Calculated properties

At the rev-vdW-DF2 level, a free-standing 2D crystal of rhombohedral tungsten disulfide (3-layer) shows a cleaving energy of 0.40 J/m2.
According to DFT (PBEsol), the (001) surface of ordered Ge₀.₄Si₀.₆ [C2/m] (10.6 Å slab, dangling bonds saturated with H) has a film thickness t between the outermost non-hydrogen atom centers of 9.858 Å and a shortest distance between non-H atoms of 2.348 Å.
According to r2SCAN+D3(BJ), a substitutional boron impurity at the carbon site (site 3 of 4) in C7 Ta5 Zr2 [C2/m] (on 1 of 21 sublattice sites) (remark: doubtful: it includes the strain energy of another functional's geometry) has a substitution energy E_sub of 0.03 eV.
At the HSEsol level, a free-standing 2D crystal of Ge1 Se6 Sn2 shows a VBM depth below vacuum of 6.30 eV.
According to rev-vdW-DF2, a free-standing 2D crystal of Bi1 Sb1 Sn1 Te4 [P2₁/m] (2-layer) has a VBM depth below vacuum of 4.98 eV.
At the DFT (r2SCAN) level, Al1 As3 Ga1 In1 [Imm2] shows a ΔHf of -0.47 eV atom⁻¹.
According to DFT (PBEsol), the (112̄0) surface of Ag3 Cu4 Pt1 [R3m] (5.4-Å-thick slab) has a calculated E_gap of 0.00 eV.
At the DFT (PBEsol) level, a neutral sulfur vacancy (next to 6 Pb) in Cd1 Pb2 S2 Se1 [P3m1] (24-atom simulation cell, with respect to the elemental phases) shows a ΔEf of 2.00 eV.
According to GLLB-SC, a free-standing 2D crystal of Se1 Te1 W1 [P3̄m1] (2-layer) has a mh* (harmonic average over directions) of 0.518 m_e.
According to mBJ, Cd1 P1 Te3 [C2/m] has a calculated E_gap of 0.75 eV.
According to DFT (r2SCAN), C1 N2 Nb2 V1 [P6̄m2] has a lattice parameter a of 2.924 Å and a c-axis length of 8.375 Å.
At the DFT (r2SCAN) level, the (001) surface of cubic CsO4Cl [F-43m] (4.0 Å film) shows an EA of 0.83 eV.
According to PBEsol+D3(BJ), a free-standing 2D crystal of α-silver(II) fluoride [Pbca] (2-layer) has a density of states N(E) averaged over approximately EF ± 0.2 eV of 0.626 states/eV per atom.
According to SevenNet-l3i5+D3(BJ) (machine-learned potential), a neutral fluorine vacancy (next to 1 Zn) in Ca1 F6 Rb2 Zn1 [P4/mmm] (30-atom simulation cell, with respect to the elemental phases) has a ΔEf of 4.92 eV.
According to MACE-MPA-0 (machine-learned potential), Ag2 Ba1 Hf1 O4 [C2/m] has a bulk modulus B0 of 82 GPa.
According to DFT (PBEsol), the (110) surface of WPt [P4/mmm] (11.6 Å film) has a vacuum work function of 4.78 eV.
According to DFT-LDA, the (001) surface of B27 titanium monosilicide (10.0-Å-thick slab) (remark: doubtful: it includes the strain energy of another functional's geometry) has a surface energy σ of 2.84 J/m2.
According to DFT (PBEsol), Ni3 Pt1 [C2/m] has a net magnetization of 0.60 μ_B/atom. Experiment gives Ni0.75Pt0.25 (alloy) a saturation moment per atom of 0.44 μB.
At the r2SCAN+D4 level, Sb4SeS5 [Cm] shows a calculated min. direct gap of 0.294 eV.
According to DFT (r2SCAN), C2 Ge3 Si3 Sn2 [Cm] has a density of states N(E) averaged over approximately EF ± 0.4 eV of 0.146 states/eV per atom.
According to DFT (PBEsol), a neutral oxygen vacancy (site 2 of 2) in Ga2 In1 O6 Sc1 [R3] (40 atoms/cell) has a calculated largest eigenvalue gap in the neighborhood of the Fermi level of 2.108 eV and a calculated highest occupied to lowest unoccupied eigenvalue gap of 2.108 eV.
According to DFT (r2SCAN), Al3 As2 P1 [P3m1] has a calculated largest eigenvalue gap in the neighborhood of the Fermi level of 1.763 eV and a calculated highest occupied to lowest unoccupied eigenvalue gap of 1.763 eV.
At the DFT (PBE) level, the (110) surface of B2 CoAl [Pm-3m] (8.1 Å film) shows a density of states N(E) averaged over approximately EF ± 0.2 eV of 0.730 states/eV per atom.
At the DFT (PBEsol) level, beta-AuSe [C2/m] shows a volume per atom of 22.2 Å^3/atom. When it is measured, the volume is 23.02 Å³/atom (diffraction).
According to DFT (PBEsol), Cu2 La1 Pt3 [Cmmm] has a density of states N(E) averaged over approximately EF ± 0.4 eV of 0.440 states/eV per atom and a ΔE_mix vs. P6/mmm LaCu₅ and P6/mmm LaPt₅ of -124.5 meV/atom.
According to DFT (PBE), a neutral gallium vacancy in Ga1 Pb1 Ta6 [Pm3̄] (32 atoms/cell) has a density of states N(E) averaged over approximately EF ± 0.4 eV of 1.015 states/eV per atom.
According to HSE06@PBE, the (001) surface of monoclinic HfO2 [P21/c] (10.4 Å film) has an EA of 2.77 eV. Experiment gives HfO2 (phase not stated) an electron affinity of 2.5 eV.
At the HSE06@PBE level, a neutral O vacancy (4-fold site) in Sr2GaSbO6 [I4/m] (40-atom cell) shows a calculated largest eigenvalue gap in the neighborhood of the Fermi level of 2.416 eV and a calculated highest occupied to lowest unoccupied eigenvalue gap of 2.416 eV. Experimentally, undoped Sr2GaSbO6 (B-site ordered tetragonal double perovskite, I4/m) has a band gap of 3.83 eV (powder, 300 K, diffuse reflectance).
At the DFT (PBEsol) level, the (100) surface of rutile-type cobalt(II) fluoride (6.9-Å-thick slab) shows a VBM depth below vacuum of 5.86 eV.
At the DFT (PBEsol) level, the (112̄0) surface of C1 Ge1 Si2 [P3m1] (3.4-Å-thick slab) shows a calculated E_gap of 0.58 eV.
According to SevenNet-0+D3(BJ) (machine-learned potential), a free-standing 2D crystal of antimony selenide (Sb₂Se₃) [Pnma] (4-layer) has a cleaving energy of 0.50 J/m2.
According to DFT (PBE), the (110) surface of Cd1 Ti2 [I4/mmm] (10.1-Å-thick slab) has a surface energy σ of 1.63 J/m2.